Task: estimate the HSE06 hybrid DFT result for Cu3PSe4 [Pmn21].
Answer: computed least direct gap 1.09 eV
Experiment gives it a band gap of 1.35 eV (optical band gap).

Task: estimate the HSE06 hybrid DFT result for SrBiVO₅ [P1̄, No. 2].
Answer: computed least direct gap 4.19 eV and computed band gap with spin-orbit coupling 3.91 eV

Task: estimate the HSE06 hybrid DFT result for CdAl₄Sb₄S [Cm, No. 8].
Answer: computed least direct gap 1.84 eV, computed band gap with spin-orbit coupling 1.70 eV, density 4.32 g/cm³ and energy above competing phases 12 meV/atom

Q: What does HSE06 hybrid DFT give for KZnAs [P-6m2]?
A: The computed least direct gap is 1.25 eV.

Task: estimate the HSE06 hybrid DFT result for MgCdTe2 [R3m].
Answer: computed least direct gap 2.22 eV and computed band gap with spin-orbit coupling 1.93 eV

Task: estimate the HSE06 hybrid DFT result for Ac3InS6 [Cmc21].
Answer: computed least direct gap 3.46 eV

Q: What does HSE06 hybrid DFT give for Ba3RuO6 [P21/c]?
A: The computed least direct gap is 1.36 eV.

Q: What does HSE06 hybrid DFT give for chalcopyrite silver gallium diselenide?
A: The computed least direct gap is 1.39 eV, the computed band gap with spin-orbit coupling is 1.33 eV, the density is 5.54 g/cm³ and the energy above competing phases is -64 meV/atom.
Experimentally, AgGaSe2 (I-42d) has a band gap of 1.8 eV, a band gap of 1.83 eV (direct) and a density of 5.84 g/cm³ (chalcopyrite, X-ray).

Q: What does HSE06 hybrid DFT give for AgCuZnSiTe₄ [I4̄, No. 82]?
A: The computed least direct gap is 1.64 eV, the density is 5.66 g/cm³ and the energy above competing phases is -14 meV/atom.

Task: estimate the HSE06 hybrid DFT result for Ba₂Y₂Zn₈O₁₃ [P1, No. 1].
Answer: computed least direct gap 3.26 eV and computed band gap with spin-orbit coupling 3.26 eV

Task: estimate the r²SCAN+U result for Co₃AlO₆ [R3, No. 146].
Answer: computed least direct gap 2.63 eV

Task: estimate the r2SCAN meta-GGA result for Ti3GeO8 [C222].
Answer: computed least direct gap 2.79 eV

Q: What does HSE06 hybrid DFT give for Cu₂TcBr₆ [R3̄, No. 148]?
A: The computed least direct gap is 1.74 eV.

Task: estimate the HSE06 hybrid DFT result for BaTiOF₄ [Pbcm, No. 57].
Answer: computed least direct gap 5.25 eV, computed band gap with spin-orbit coupling 5.25 eV, density 4.60 g/cm³ and energy above competing phases -18 meV/atom

Q: What does HSE06 hybrid DFT give for CdZn3O4 [P3m1]?
A: The computed least direct gap is 1.75 eV, the density is 5.97 g/cm³ and the energy above competing phases is 42 meV/atom.
Experimentally, CdZn3O4 (alloy, P63mc) has a band gap of 2.46 eV (film, near-band-edge luminescence).

Q: What does HSE06 hybrid DFT give for RbY(SeO₃)₂ [Pnma, No. 62]?
A: The computed least direct gap is 5.77 eV and the computed band gap with spin-orbit coupling is 5.74 eV.

Q: What does HSE06 hybrid DFT give for Ba₂MnSe₃ [Pnma, No. 62]?
A: The computed least direct gap is 2.53 eV and the computed band gap with spin-orbit coupling is 2.49 eV.

Task: estimate the HSE06 hybrid DFT result for PtGeSe [Pca2₁, No. 29].
Answer: computed least direct gap 1.54 eV and computed band gap with spin-orbit coupling 0.91 eV

Q: What does HSE06 hybrid DFT give for germanium(II) oxide [P2₁2₁2₁, No. 19]?
A: The computed least direct gap is 1.67 eV.

Task: estimate the HSE06 hybrid DFT result for BaTiSi3O9 [P-6c2].
Answer: computed least direct gap 5.06 eV

Q: What does r²SCAN+U give for CrMoO4 [C2/m]?
A: The computed least direct gap is 1.85 eV and the computed band gap with spin-orbit coupling is 1.50 eV.

Q: What does HSE06 hybrid DFT give for AgSnF₆ [P1̄, No. 2]?
A: The computed least direct gap is 3.00 eV, the density is 4.33 g/cm³ and the energy above competing phases is -55 meV/atom.

Task: estimate the HSE06 hybrid DFT result for SrIn2P2 [P63/mmc].
Answer: computed least direct gap 1.02 eV and computed band gap with spin-orbit coupling 1.02 eV

Q: What does HSE06 hybrid DFT give for yttrium oxytelluride [C2/c, No. 15]?
A: The computed least direct gap is 2.75 eV, the computed band gap with spin-orbit coupling is 2.20 eV, the density is 5.80 g/cm³ and the energy above competing phases is -105 meV/atom.

Q: What does HSE06 hybrid DFT give for NdTa₃O₉ [P2₁/m, No. 11] (remark: 4f levels left out)?
A: The computed least direct gap is 5.03 eV and the computed band gap with spin-orbit coupling is 4.79 eV.

Task: estimate the HSE06 hybrid DFT result for TlGaTe2 [I4/mcm].
Answer: computed least direct gap 0.90 eV

Q: What does HSE06 hybrid DFT give for half-Heusler TiNiSn [F-43m]?
A: The computed least direct gap is 1.59 eV and the computed band gap with spin-orbit coupling is 0.60 eV.

Q: What does HSE06 hybrid DFT give for SrSc₂Te₄ [Pnma, No. 62]?
A: The computed least direct gap is 1.08 eV.

Task: estimate the r²SCAN+rVV10 result for HgCd₃S₄ [P4̄3m, No. 215].
Answer: computed least direct gap 1.03 eV

Task: estimate the HSE06 hybrid DFT result for YBi3Se6 [R-3].
Answer: computed least direct gap 1.92 eV and computed band gap with spin-orbit coupling 1.31 eV

Task: estimate the HSE06 hybrid DFT result for Zn₃Al₂SeS₅ [Cm, No. 8].
Answer: computed least direct gap 3.37 eV, computed band gap with spin-orbit coupling 3.23 eV, density 3.43 g/cm³ and energy above competing phases 35 meV/atom

Q: What does HSE06 hybrid DFT give for Ca₅Ga₂As₆ [Pbam, No. 55]?
A: The computed least direct gap is 0.71 eV.